First-principles data

Task: estimate the PBEsol+D3 result for Cu2CdSiS2Se2 (space group C2).
Answer: volume 20 Å³/atom

Task: estimate the HSE06 hybrid DFT result for TaWNb2Si4P4 (space group I4mm).
Answer: volume 15 Å³/atom

Q: What does r2SCAN meta-GGA give for Ag4Tl4S6TeSe (space group P1)?
A: The volume is 27 Å³/atom.

Task: estimate the DFT (PBEsol) result for intermetallic Ag12CuAu (space group Cmmm) (+1% [100] uniaxial strain).
Answer: volume 16 Å³/atom

In experiments on FeP (Pna21), the volume is 11.65 Å³/atom (diffraction).
Q: What does LDA+U give for the iron phosphide FeP (space group I4/mmm)?
A: The volume is 14 Å³/atom.

Task: estimate the DFT (PBEsol) result for TaAg8 (space group I4/mmm).
Answer: volume 17 Å³/atom

Q: What does r2SCAN meta-GGA give for ordered PtGe0.5Sn0.5 (space group Pmmn)?
A: The volume is 19 Å³/atom.

Q: What does DFT-LDA give for intermetallic Ag3Cd (space group Pm-3m)?
A: The volume is 17 Å³/atom.

Q: What does PET-OMAD-S (machine-learned potential) give for the lanthanum silver sulfide LaAg5S4 (space group C2/m)?
A: The volume is 21 Å³/atom.

As measured, YSF (P63/mmc) has a volume of 19.88 Å³/atom (diffraction).
Q: What does DFT (PBEsol) give for alpha-YSF (space group P4/nmm)?
A: The volume is 16 Å³/atom.

Q: What does r2SCAN meta-GGA give for the indium gallium aluminum phosphide In5GaAlP7 (space group R3m) (-1.2% biaxial strain parallel to (0001))?
A: The volume is 24 Å³/atom.

Task: estimate the r²SCAN+D3(BJ) result for BSe (space group Fmm2).
Answer: volume 16 Å³/atom